{"formula": "SnGeO2", "case": "two-dimensional (2D) nanosheet", "xc": "DFT-LDA", "calculated smallest direct gap [eV]": 2.107}
{"formula": "rhombohedral Sr2AlTaO6", "sg": "R-3, rhombohedral", "xc": "DFT (PBEsol)", "lowest optical phonon at the zone centre (negative if imaginary) [cm⁻¹]": -39.53, "mean electronic relative permittivity": 4.405, "long-wavelength refractive index (mean over directions)": 2.099, "birefringence (extraordinary less ordinary index)": 0.000}
{"formula": "trigonal TaSi2CGe2", "sg": "P3m1, trigonal", "case": "-3% (0001) biaxial strain", "xc": "DFT (PBE)", "density of states within about 0.4 eV of the Fermi level [states/eV per atom]": 0.378, "energy relative to the unstrained cell [meV/atom]": 18.07, "mean in-plane stress, positive in tension [GPa]": -5.268}
{"formula": "tetragonal NiPt6Ga", "sg": "P4/mmm, tetragonal", "xc": "DFT (PBEsol)", "density of states within about 0.4 eV of the Fermi level [states/eV per atom]": 1.118}
{"formula": "KNbO3", "sg": "Pm-3m", "xc": "GW (G₀W₀@LDA)", "calculated smallest direct gap [eV]": 3.319}
{"formula": "CdGeAs2", "sg": "Aem2", "case": "+1.6% biaxial strain in the (100) plane", "xc": "r2SCAN meta-GGA", "volume [Å³/atom]": 26}
{"formula": "A-La2O3", "xc": "revTPSS", "remark": "doubtful", "mean electron effective mass [m_e]": 1.31}
{"formula": "Ca5EuAg3Si5", "sg": "Cm", "xc": "PBE+U", "lattice constant a [Å]": 10.92, "lattice constant b [Å]": 4.536, "lattice constant c [Å]": 14.31, "β of the conventional cell [°]": 110.5}
{"formula": "tetragonal SrCaTi2O6", "sg": "I-42m, tetragonal", "xc": "MACE-MPA-0 (machine-learned potential)", "formation energy [eV/atom]": -3.3}
{"formula": "orthorhombic TiGeO4", "sg": "Cmmm, orthorhombic", "xc": "HSE06 hybrid DFT", "calculated band gap [eV]": 2.7}
{"formula": "trigonal Ti2HfCN2", "sg": "P3m1, trigonal", "case": "+3% [0001] uniaxial strain", "xc": "PET-OMAD-S (machine-learned potential)", "volume [Å³/atom]": 10}
{"formula": "WTi3Se5Te3", "sg": "P3m1", "case": "at 2 GPa", "xc": "optB88-vdW", "density of states within about 0.4 eV of the Fermi level [states/eV per atom]": 0.571}
{"formula": "Ti3GeO8", "sg": "Cm", "case": "-1.5% biaxial strain in the (100) plane", "xc": "TPSS", "calculated smallest direct gap [eV]": 2.790}
{"formula": "hexagonal MoP", "sg": "P-6m2, hexagonal", "case": "-0.75% (0001) biaxial strain", "xc": "DFT (PBE)", "calculated band gap [eV]": 0.0, "measured": "unstrained MoP (P-6m2): band gap = 0 eV (a metal, no gap)"}
{"formula": "tetragonal YAu2Si2", "sg": "I4/mmm, tetragonal", "xc": "r2SCAN meta-GGA", "density of states within about 0.2 eV of the Fermi level [states/eV per atom]": 0.222}
{"formula": "Ge5C3", "sg": "P-43m", "xc": "MACE-MPA-0 (machine-learned potential)", "formation energy [eV/atom]": 0.5}
{"formula": "trigonal Cd2SSe", "sg": "P3m1, trigonal", "case": "-3.6% (0001) biaxial strain", "xc": "DFT (PBE)", "calculated smallest direct gap [eV]": 0.548}
{"formula": "rhombohedral Bi4S3Te3", "sg": "R3m, rhombohedral", "xc": "PBE+D3(BJ)", "remark": "without LO-TO splitting", "highest zone-center phonon frequency [cm-1]": 235}
{"formula": "trigonal Ba2HfSnTe6", "sg": "P-3m1, trigonal", "case": "at p = 3 GPa", "xc": "DFT (PBE)", "lattice constant a [Å]": 7.632, "lattice constant c [Å]": 6.440, "density [g/cm³]": 6.836, "mean distance to the nearest neighbour [Å]": 3.067}
{"formula": "NbW2ReS8", "sg": "Pmm2", "case": "-0.8% uniaxial strain along [001]", "xc": "HSE06@PBE", "calculated smallest direct gap [eV]": 1.726}
{"formula": "tetragonal ZrAlC2", "sg": "P4/mmm, tetragonal", "xc": "DFT (PBE)", "density of states within about 0.2 eV of the Fermi level [states/eV per atom]": 0.617, "mean Fermi velocity [10⁵ m/s]": 4.367, "shear modulus (Hill average) [GPa]": 105.0, "Young's modulus (Hill average) [GPa]": 266.7, "elastic constant C11 [GPa]": 354.9, "elastic constant C12 [GPa]": 124.7}
{"formula": "In2TaNb3Ge4Sb2", "sg": "I4mm", "xc": "DFT (PBEsol)", "volume [Å³/atom]": 19}
{"formula": "trigonal In2AlSb2As", "sg": "P3m1, trigonal", "case": "-1.2% (0001) biaxial strain", "xc": "r2SCAN meta-GGA", "volume [Å³/atom]": 30}
{"formula": "tetragonal Ba4Zr3SnO12", "sg": "P4/mmm, tetragonal", "case": "+2% biaxial (001) strain at constant perpendicular cell length", "xc": "DFT (PBEsol)", "remark": "without LO-TO splitting", "highest zone-center phonon frequency [cm-1]": 712}
{"formula": "wurtzite AlN", "sg": "P63mc", "case": "+1.2% uniaxial strain along [0001]", "xc": "DFT (PBEsol)", "remark": "without LO-TO splitting", "highest zone-center phonon frequency [cm-1]": 707, "measured": "AlN (F-43m): highest zone-centre phonon = 646 cm⁻¹ (film, infrared spectroscopic ellipsometry)"}
{"formula": "hexagonal TaSSe", "sg": "P-6m2, hexagonal", "xc": "DFT (PBE)", "remark": "doubtful: it includes the strain energy of another functional's geometry", "formation energy [eV/atom]": -0.9}
{"formula": "rhombohedral Fe2CoNi", "sg": "R-3m, rhombohedral", "xc": "MEAM (force field)", "volume [Å³/atom]": 11}
{"formula": "GaN", "xc": "revPBE", "remark": "doubtful: it includes the strain energy of another functional's geometry", "formation energy [eV/atom]": -0.3, "measured": "formation enthalpy = -37.7 kcal/mol (N2 equilibrium pressure)"}
{"formula": "rhombohedral Fe2Ni3", "sg": "R-3m, rhombohedral", "case": "+0.75% (0001) biaxial strain", "xc": "DFT (PBE)", "density of states within about 0.2 eV of the Fermi level [states/eV per atom]": 1.115, "spin polarisation near the Fermi level [%]": -67.08, "largest spin moment on one atom [μB]": 2.530}
{"formula": "rhombohedral LaIr3", "sg": "R-3m, rhombohedral", "xc": "vdW-DF-cx", "density of states within about 0.4 eV of the Fermi level [states/eV per atom]": 0.905}
{"formula": "rhombohedral TaCrCN", "sg": "R3m, rhombohedral", "xc": "DFT (PBEsol)", "net magnetic moment [μB/atom]": 0.5}
{"formula": "W3Hf5Si6Ge2", "sg": "Pmm2", "case": "-2.4% uniaxial strain along [010]", "xc": "DFT (PBEsol)", "density of states within about 0.4 eV of the Fermi level [states/eV per atom]": 0.471, "energy relative to the unstrained cell [meV/atom]": 2.949, "uniaxial stress, positive in tension [GPa]": -2.329}